Ga3Al2AsBi4 (space group Imm2), on the lattice of Ga3Al2AsSb4; r2SCAN; electronic DOS in a window of about ±0.2 eV centered on the Fermi energy 0.017 states/eV per atom
ZnAg6Al (space group P-6m2); MS0; electronic DOS in a window of about ±0.2 eV centered on the Fermi energy 0.307 states/eV per atom
Hf2C (space group P42/mnm); MVS; electronic DOS in a window of about ±0.2 eV centered on the Fermi energy 0.444 states/eV per atom
AgAuSn (space group F-43m); PBEsol; electronic DOS in a window of about ±0.2 eV centered on the Fermi energy 0.369 states/eV per atom; ⟨v_F⟩ 11.12 10⁵ m/s; G_Hill 6.79 GPa; Hill-averaged Young's modulus 19.87 GPa; C11 95.30 GPa; C12 87.27 GPa
MnSnAl (space group P42/mmc), on the lattice of MnGaAl; AM05; electronic DOS in a window of about ±0.2 eV centered on the Fermi energy 0.620 states/eV per atom; spin polarisation in the vicinity of the Fermi level 10.92 %; maximum local spin moment 1.229 Bohr magnetons
NbCu (space group P4/mmm); LDA; electronic DOS in a window of about ±0.2 eV centered on the Fermi energy 0.832 states/eV per atom; ⟨v_F⟩ 5.226 10⁵ m/s
Hf2PdGa (space group Fm-3m); r2SCAN+SOC; electronic DOS in a window of about ±0.2 eV centered on the Fermi energy 1.191 states/eV per atom
Sn3C (space group P-3m1); LDA; electronic DOS in a window of about ±0.2 eV centered on the Fermi energy 0.422 states/eV per atom
Au2HgGeTe4 (space group I-42m), on the lattice of Au2HgSiTe4; TPSS; electronic DOS in a window of about ±0.2 eV centered on the Fermi energy 0.124 states/eV per atom
SrRuIrSe6 (space group P312); PBEsol; electronic DOS in a window of about ±0.2 eV centered on the Fermi energy 0.459 states/eV per atom; G_Hill 26.25 GPa; Hill-averaged Young's modulus 70.42 GPa; C11 136.2 GPa; C12 83.49 GPa; C13 55.41 GPa
famatinite Cu3SbS4 (space group I-42m), +0.8% biaxial strain in the (100) plane; WC; electronic DOS in a window of about ±0.2 eV centered on the Fermi energy 0.209 states/eV per atom
YAgS2 (space group Pmm2); rSCAN; electronic DOS in a window of about ±0.2 eV centered on the Fermi energy 0.080 states/eV per atom
Zr4Cu (space group I4/mmm), on the lattice of Zr4Ag; HSE06; electronic DOS in a window of about ±0.2 eV centered on the Fermi energy 0.863 states/eV per atom
BaMgAl3 (space group I-4m2), +1% uniaxial strain along [100]; PBEsol+D3(BJ); electronic DOS in a window of about ±0.2 eV centered on the Fermi energy 0.353 states/eV per atom; energy difference ΔE with respect to the unstrained lattice 0.594 meV per atom; σ (uniaxial, tension positive) 0.763 GPa
WCo5 (space group P-62m); PBEsol+SOC; electronic DOS in a window of about ±0.2 eV centered on the Fermi energy 1.035 states/eV per atom; maximum local spin moment 0.855 Bohr magnetons; maximum absolute m_orb over all atomic sites 0.044 Bohr magnetons
CrRu3 (space group Pm-3m); WC; electronic DOS in a window of about ±0.2 eV centered on the Fermi energy 1.065 states/eV per atom; ⟨v_F⟩ 4.419 10⁵ m/s
B1 zirconium nitride, +3% biaxial strain in the (111) plane, other dimensions held; r2SCAN; electronic DOS in a window of about ±0.2 eV centered on the Fermi energy 0.343 states/eV per atom; ⟨v_F⟩ 9.807 10⁵ m/s; Drude plasma energy ħω_p averaged over directions 8.418 eV; basal-plane Drude plasma energy ħω_p 8.405 eV; Drude plasma frequency for light polarized along c 8.446 eV; direction-averaged ρλ 7.067 10⁻¹⁶ Ω m² [experimental value: ZrN (Fm-3m): plasma energy = 7.35 eV (film, 295 K, Drude-Lorentz fit to published optical spectra), plasma energy = 8.07 eV (at room temperature, by spectroscopic ellipsometry, on an epitaxial film)]
Sc4PAs3 (space group Cmmm), -1.5% uniaxial strain along [010]; PBEsol; electronic DOS in a window of about ±0.2 eV centered on the Fermi energy 0.141 states/eV per atom; energy difference ΔE with respect to the unstrained lattice 3.071 meV per atom; σ (uniaxial, tension positive) -3.491 GPa
Co2TaSi3 (space group P-4m2); r2SCAN; electronic DOS in a window of about ±0.2 eV centered on the Fermi energy 0.391 states/eV per atom
ZrMo2B2 (space group I4/mmm); LDA+SOC; electronic DOS in a window of about ±0.2 eV centered on the Fermi energy 0.342 states/eV per atom
CoPtSi4 (space group P4/mmm), at 3 GPa; LAK; electronic DOS in a window of about ±0.2 eV centered on the Fermi energy 0.209 states/eV per atom
Li5Cd4 (space group P-3m1); SCAN+rVV10; electronic DOS in a window of about ±0.2 eV centered on the Fermi energy 0.352 states/eV per atom
LaRhP (space group I41md), -2.4% uniaxial strain along [110]; HISS+SOC; electronic DOS in a window of about ±0.2 eV centered on the Fermi energy 0.354 states/eV per atom; energy difference ΔE with respect to the unstrained lattice 4.990 meV per atom; σ (uniaxial, tension positive) -3.314 GPa
LiBiH6 (space group P312); PBEsol; electronic DOS in a window of about ±0.2 eV centered on the Fermi energy 0.144 states/eV per atom; C11 32.23 GPa; C12 14.72 GPa; C13 12.54 GPa; C33 31.07 GPa; C44 1.37 GPa